With r2SCAN+rVV10, we obtain for barium peroxide (BaO2) (#205) a theoretical VBM–CBM gap of 2.97 eV.
With r2SCAN+SOC, we obtain for V2Os (P-3m1) a theoretical VBM–CBM gap of 0.00 eV.
Calculations on YCdRbBr5Cl (#1) (+2% uniaxial strain along [001]) with DD-PBE0 yield a theoretical VBM–CBM gap of 6.21 eV.
With WC, we obtain for SnSi2 (#119) a theoretical VBM–CBM gap of 0.19 eV.
Calculations on tin(IV) selenide (SnSe2) (#122) (-3% uniaxial strain along [110]) with GLLB-SC yield a theoretical VBM–CBM gap of 2.61 eV. When unstrained SnSe2 (P-3m1) is measured, the band gap is 1.0 eV.
Calculations on Nb3Ru (C2/m) with BEEF-vdW yield a theoretical VBM–CBM gap of 0.00 eV.
With DFT-HSE06, we obtain for Au4Nb (#87) (-2.4% uniaxial strain along [001]) a theoretical VBM–CBM gap of 0.00 eV.
With HISS, we obtain for GeSnS2Te2 (#156) (on the lattice of TiSnS2Te2) a theoretical VBM–CBM gap of 0.00 eV.
With DFT-HSE06, we obtain for ZnLa2Mg (#123) a theoretical VBM–CBM gap of 0.00 eV.
Calculations on Cu3PtRh2 (#38) with DFT-r2SCAN yield a theoretical VBM–CBM gap of 0.00 eV.
Calculations on tin(II) sulfide (SnS) (#156) (+1.5% biaxial strain in the (0001) plane, other dimensions held) with B3LYP yield a theoretical VBM–CBM gap of 1.41 eV. In experiments on unstrained SnS (α, herzenbergite), the band gap is 1.1 eV (bulk).
With rMGGAC, we obtain for Zn3CaSeTe3 (#160) (remark: doubtful: the run may have ended in a false, metastable or unconverged electronic or spin state) a theoretical VBM–CBM gap of 2.65 eV.
With v2-sregTM, we obtain for barium phosphide (Ba3P2) (#164) a theoretical VBM–CBM gap of 0.43 eV.
Calculations on ZnCoBa2N (#123) with HISS+SOC yield a theoretical VBM–CBM gap of 0.00 eV.
Calculations on AgTi (#51) (-1.2% biaxial strain in the (010) plane) with HSE03 yield a theoretical VBM–CBM gap of 0.00 eV.
Calculations on Ga4Mn (#229) with r2SCAN+SOC yield a theoretical VBM–CBM gap of 0.00 eV. Experiment gives it a band gap of 0 eV (a metal, no gap).
Calculations on IrLiSe2 (#166) with DFT-PBEsol yield a theoretical VBM–CBM gap of 0.69 eV.
With GW (G0W0 from r2SCAN), we obtain for SnCdAg2Se4 (#121) a theoretical VBM–CBM gap of 0.51 eV.
Calculations on SrMgPtGe2 (I-4m2) (+0.75% biaxial strain in the (001) plane) with DFT-HSE06 yield a theoretical VBM–CBM gap of 0.00 eV.
Calculations on LaZn4 (#139) with vdW-DF-C09 yield a theoretical VBM–CBM gap of 0.00 eV.
Calculations on Pd2VLi (#123) with DFT-HSE06 yield a theoretical VBM–CBM gap of 0.00 eV.
Calculations on SiO2 (Ima2) with CAM-B3LYP yield a theoretical VBM–CBM gap of 10.36 eV. Experiment gives SiO2 (amorphous, fused silica) a band gap of 9.0 eV (298 K).
Calculations on Bi2Ca3Sr2O2 (#115) with DFT (LDA) yield a theoretical VBM–CBM gap of 0.61 eV.
With DFT-PBEsol, we obtain for CsCdBi (P4/nmm) (+1.8% shear strain between [100] and [001]) a theoretical VBM–CBM gap of 0.00 eV.
With BEEF-vdW, we obtain for WSTe (#160) (+2% biaxial strain in the (0001) plane) a theoretical VBM–CBM gap of 0.41 eV.
With DFT-PBEsol, we obtain for MgZrN2 (R-3m) a theoretical VBM–CBM gap of 0.99 eV.
With SG4, we obtain for orthorhombic CuSrO2 a theoretical VBM–CBM gap of 0.00 eV. In the lab, CuSrO2 (Cmcm) shows an optical gap of 1.42 eV (roughly, for light polarised along the Cu–O chains, at 300 K, by optical absorption and photoreflectance, on a single crystal).
Calculations on Ni5TiSb (#123) (on the lattice of TiPd5Sb) with DFT-HSE06 yield a theoretical VBM–CBM gap of 0.00 eV.
With SOGGA11, we obtain for D022 VPt3 (I4/mmm) (+1.5% uniaxial strain along [110], other dimensions held) a theoretical VBM–CBM gap of 0.00 eV.
With DFT-HSE06, we obtain for TlHg2LiSeS3 (#8) a theoretical VBM–CBM gap of 1.19 eV.
With DFT-HSE06, we obtain for MoPd6Al (P4/mmm) a theoretical VBM–CBM gap of 0.00 eV.
Calculations on tetragonal silver cadmium iodide (#121) (-1.2% biaxial strain in the (100) plane) with DFT-r2SCAN yield a theoretical VBM–CBM gap of 2.26 eV.